Compound	Symmetry	System	Method	Remark	Result	expt.
NiO	P42/mmc, #131	-	PET-OMAD-S (machine-learned potential)	-	cell volume per atom 9.5 Å³ per atom	NiO (Fm-3m): volume = 9.11 Å³/atom (diffraction)
Al2In2BP5	Cm	-	vdW-DF-C09	doubtful: the cell and its end members may not have kept one structure	excess enthalpy over a mechanical mixture of Cm In4BP5 and Cm Al4BP5 3.881 meV/atom	-
Al4Ni3	C2/m, #12	-	MEAM (force field)	doubtful: it relaxed to a cell whose proportions differ from the given one's by over 8%	bulk modulus B_0 142 GPa	-
Al2CS	R3m	(11-20) surface, 5.2 Å film	r²SCAN	-	CBM depth below vacuum 4.24 eV	-
Sr2Pt2Cd	Immm	(100) surface, 6.8 Å film	r²SCAN	-	WF 3.16 eV	-
Ni5Pd	P2/m, #10	(001) face, t_film = 12.2 Å	r²SCAN	-	calculated band gap 0.00 eV	-
Mg2PdAg	P4/mmm	Li substituting for Ag, 1 in 8	GGA-PBE	-	lattice parameter along the a axis 3.237 angstrom; c-axis lattice parameter 6.652 angstrom; average bond length at the dopant site (14 nearest neighbors) 3.056 angstrom; relative change in volume per atom 0.146 %	-
WZrLi2O6	R3, #146	Ta dopant on a W site, 1 of 4 replaced	GGA-PBEsol	-	lattice parameter along the a axis 5.179 angstrom; c-axis lattice parameter 13.93 angstrom; average bond length at the dopant site (6 nearest neighbors) 1.985 angstrom; relative change in volume per atom 0.713 %	-
Cu4Ag3Pt	R3m, #160	(11-20) face, t_film = 5.4 Å	GGA-PBEsol	-	density of states N(E) averaged over approximately E_F ± 0.2 eV 0.389 states/eV per atom	-
CuPt-ordered GaAlAs2	R3m	-	GGA-PBE	doubtful: it includes the strain energy of another functional's geometry	enthalpy of formation -0.41 eV/atom	-
SiC	P63/mmc, #194	(10-10) face, t_film = 12.4 Å	GGA-PBEsol	-	γ_surf 3.29 J/m²	SiC (hexagonal, P63mc): mean surface energy = 3 J/m²
Al4Ba	I4/mmm, #139	(100) face, t_film = 4.5 Å	GGA-PBEsol	-	γ_surf 0.94 J/m²	-
ordered Zr0.75Ti0.25Ga0.25Al0.75	Pm, #6	-	AM05	-	density of states N(E) averaged over approximately E_F ± 0.4 eV 0.757 states/eV per atom	-
NiCoMn2P2	Pmn21, #31	-	GGA-PBEsol	-	enthalpy of formation -0.68 eV/atom	-
Ca2BaSb2	P-3m1, #164	neutral Ca vacancy, periodic cell with 30 atoms	LDA	doubtful: the moment doesn't fit the electron count, so bands are partly filled on this k-mesh	calculated largest gap near E_F 1.076 eV; calculated HOMO-LUMO gap 0.000 eV	-
corundum-type In2O3	-	-	HSE	-	calculated largest gap near E_F 2.732 eV; calculated HOMO-LUMO gap 2.732 eV	optical gap = 3.7 eV (corundum (α))